Calculated properties

Sc4GeTe4 (Ibam) by DFT-HSE06 => calculated band gap 0.00 eV
Ti3B4 (Immm) by DFT-r2SCAN => calculated band gap 0.00 eV
Sc4Ag3Ga (P4/mmm) by DFT-r2SCAN => calculated band gap 0.00 eV
Li2SnS3 (Cc) by DFT-HSE06 => calculated band gap 2.91 eV; vs experimental value: Li2SnS3 (C2/c): band gap = 2.38 eV
Ruddlesden–Popper Sr3Sn2O7 (Cmc21) by DFT-r2SCAN => calculated band gap 3.14 eV
padmaite (BiPdSe) by r²SCAN+rVV10 => calculated band gap 0.00 eV; vs experimental value: band gap = 0 eV (a metal, no gap)
RaZn2O3 (Immm) by DFT-HSE06 => calculated band gap 2.91 eV
SrNiN (Pnma) by DFT-r2SCAN => calculated band gap 0.00 eV
SrPd3As2 (C2/m) by DFT-r2SCAN => calculated band gap 0.00 eV
BaCdSbF (P4/nmm) by DD-r²SCANH with spin-orbit coupling => calculated band gap 0.89 eV
hexagonal Al4SiC4 by GW (G0W0@r²SCAN) => calculated band gap 2.21 eV; vs experimental value: band gap = 2.4 eV (hexagonal, single crystal, UV-Vis-NIR transmittance)
CdInAsS (R3m) by HSE06+D3 => calculated band gap 1.00 eV
SrCu2GeSe4 (Ama2) by r²SCANh => calculated band gap 1.62 eV
Li4Pd3 (I4/mmm) by DFT (LDA) => calculated band gap 0.00 eV
half-Heusler HfRhSb by DFT-HSE06 => calculated band gap 1.48 eV
CuTiPS5 (P-1), start: r²SCAN by GW (G0W0@r²SCAN) => calculated band gap 1.65 eV
SrTi2Bi2O (P4/mmm) by r²SCAN+rVV10 => calculated band gap 0.00 eV
Li2BaTe2 (P-3m1) by DFT-HSE06 => calculated band gap 2.85 eV
baddeleyite-type NbON (P21/c) by r²SCANh => calculated band gap 2.71 eV; vs experimental value: NbON (P21/c): optical gap = 2.1 eV (at an unstated temperature, on a film)
zinc-blende GaSb (F-43m) by DFT-HSE06 => calculated band gap 0.86 eV; vs experimental value: band gap = 0.7 eV (sphalerite)
CdBe4Te5 (I-4m2) by HSE06+D3 => calculated band gap 2.33 eV
chalcopyrite MgSiP2 by DFT-HSE06 => calculated band gap 1.96 eV; vs experimental value: band gap = 2.34 eV (chalcopyrite, UV-vis-NIR transmittance)
LiNiCu3 (Cmcm) by DFT-r2SCAN => calculated band gap 0.00 eV
YInSe3 (R3m) by DFT-HSE06 => calculated band gap 1.48 eV